Calculated properties

At the r²SCAN level, a neutral antimony vacancy defect in AlSb (aluminum antimonide) (P3m1) (biaxial ε∥ = -0.75% on (0001), 36 atoms/cell) (remark: doubtful) shows a total spin moment ms of the cell of 0.500 μ_B and a maximum local spin moment of 0.031 μ_B.

According to WC, ordered Hf0.5Zr0.5 (P-6m2) (remark: doubtful: it includes the strain energy of another functional's geometry) has a ΔEf of 0.00 eV/atom.

At the SevenNet-0 (machine-learned potential) level, MnCo2ZnF8 (Pm) shows a bulk modulus K of 84 GPa.

According to RPBE, a neutral nitrogen vacancy defect (site 3 of 4) in GeSi2N4 (Cc) (28-atom supercell, referenced to the pure elements) (remark: doubtful: it includes the strain energy of another functional's geometry) has a ΔEf of 4.65 eV.

At the SevenNet-l3i5 (machine-learned potential) level, Ca6As2I2ClBr3 (P-4m2) shows a highest Gamma-point phonon wavenumber of the calculated cell of 204.0 cm⁻¹ and a formation energy referenced to the P-4m2 phases of Ca6As2Cl3Br3 and Ca6As2I3Br3 of 5.491 meV atom⁻¹.

According to HSE06@PBE, Ga2AlAs3 (Imm2) has a calculated band gap of 1.62 eV.

Experiment gives WS2 (P63/mmc) a smallest direct gap of 1.97 eV (roughly, as the A exciton's energy, at an unstated temperature, by spectroscopic ellipsometry, on exfoliated multilayer flakes). At the PBE0@PBE level, a two-dimensional structure of 2H-tungsten disulfide (P6_3/mmc) (1L) shows a calculated smallest valence-to-conduction band gap at the same k-point of 3.062 eV.

At the rVV10 level, a two-dimensional structure of 1T-iron(II) iodide (1L) shows a cleavage energy of 0.30 J m⁻².

At the PET-OMat-S+D3(BJ) (machine-learned potential) level, ordered InP0.5Sb0.5 (P3m1) shows a min. optical phonon freq. at Γ (imag. as negative) of 31.05 cm⁻¹.

At the GGA-PBE level, wurtzite lithium iodide (10-10) (15.8 Å thick film) shows a nearest-neighbor distance averaged over all atoms of 2.738 Å, a z_max − z_min of the slab's atomic positions of 13.45 Å and a minimum nearest-neighbour distance of 2.642 Å.

According to PET-MAD-S 1.6 (machine-learned potential), Ag10P2S8ICl3 (Cm) has a bulk modulus K of 47 GPa.

According to rSCAN, substitutional nitrogen on the oxygen site (site 3 of 3) in ordered Hf0.4Zr0.6O2 (I4/mmm) (10% N substitution) has a maximum local spin moment of 0.467 μ_B.

At the GGA-PBE level, Fe2CoNi (110) (P4/mmm) (8.1 Å thick film) shows a total magnetic moment per atom of 2.00 μB per atom.

At the LDA level, ordered Sc0.5Al0.5N (11-20) (P3m1) (10.0 Å thick film) (remark: doubtful: it includes the strain energy of another functional's geometry) shows a γ_surf of 1.74 J m⁻².

At the GGA-PBE level, substitutional lithium on the gold site in NiCu2Au (P2/m) (12.5% Li substitution) shows a N(E) within ~0.4 eV of EF of 0.585 states/eV per atom.

According to RPBE, ordered Mg0.2Zn0.8Te (11-20) (R3m) (6.6 Å thick film) has an E_vac − E_VBM of 5.25 eV.

At the GGA-PBEsol level, TiNbC (P3m1) shows an a-axis length of 3.057 Å and a c of 4.896 Å.

At the GGA-PBE level, PtNiSi2 (110) (P4mm) (6.9 Å thick film) (remark: doubtful: it includes the strain energy of another functional's geometry) shows a γ_surf of 0.74 J m⁻².

At the LDA level, the (100) surface of anhydrite (calcium sulfate) (Cmcm) (3.5 Å thick film) shows an E_vac − E_VBM of 7.37 eV.

At the PET-OMAD-S (machine-learned potential) level, wurtzite magnesium selenide (P6_3mc) shows an atomic volume of 26.1 Å3/atom.

As measured, FeRh (Pm-3m) has an ordered moment of 3 μB (CsCl structure, for Fe, neutron scattering). At the GGA-PBEsol level, CsCl-type iron rhodium shows an electron spin polarization in an energy window around EF of -52.34 %, a maximum local spin moment of 3.129 μ_B, a ħω_p (directional average) of 5.919 eV and a direction-averaged resistivity scaling figure of merit (ρ0λ) of 7.405 10⁻¹⁶ Ω m².

According to PBE+D3(BJ), 2H-gallium(II) sulfide has an average electron effective mass of 0.58 m₀.

According to GGA-PBE, rock-salt titanium nitride (Fm-3m) has a N(E) within ~0.2 eV of EF of 0.409 states/eV per atom and an average vF of 7.205 10⁵ m/s.

At the rev-vdW-DF2 level, a neutral Sb vacancy (next to 3 Se and 3 Te) in GeSb2Se2Te2 (R3m) (28-atom cell) shows a calculated electronic gap between occupied and empty levels of 0.000 eV.

At the HSE level, the (111) surface of Ba2Si (dibarium silicide) (Fm-3m) (13.9 Å thick film) shows a calculated smallest valence-to-conduction band gap at the same k-point of 0.700 eV.

According to GGA-PBEsol, O substituting for N (site 3 of 8) in GeSi5N8 (Pm) (1 in 16) has a calculated largest gap near EF of 2.143 eV and a calculated electronic gap between occupied and empty levels of 0.215 eV.

According to GGA-PBEsol, CoNiGeSi (100) (P2_1) (4.5 Å thick film) has a nearest-neighbor distance averaged over all atoms of 2.329 Å, a z_max − z_min of the slab's atomic positions of 3.088 Å and a minimum nearest-neighbour distance of 2.275 Å.

At the LAK level, anatase-type tin dioxide (001) (I4_1/amd) (5.2 Å thick film) (remark: doubtful: it includes the strain energy of another functional's geometry) shows a γ_surf of 1.73 J m⁻².

According to PET-OMat-S (machine-learned potential), W6C5 (110) (C2/m) (13.1 Å thick film) has a γ_surf of 1.84 J m⁻².

At the r²SCAN level, ordered InAs0.2Sb0.8 (100) (I-4m2) (4.7 Å thick film) shows an E_vac − E_CBM of 4.00 eV.

At the rev-vdW-DF2 level, a neutral palladium antisite on the selenium site in PdSe2 (palladium diselenide) (Pa-3) (supercell of 24 atoms) shows a N(E) within ~0.4 eV of EF of 0.591 states/eV per atom.

At the SevenNet-l3i5 (machine-learned potential) level, a neutral titanium antisite on the hafnium site in Ti3HfCN3 (R3m) (32-atom supercell, referenced to the pure elements) shows a ΔEf of 0.02 eV.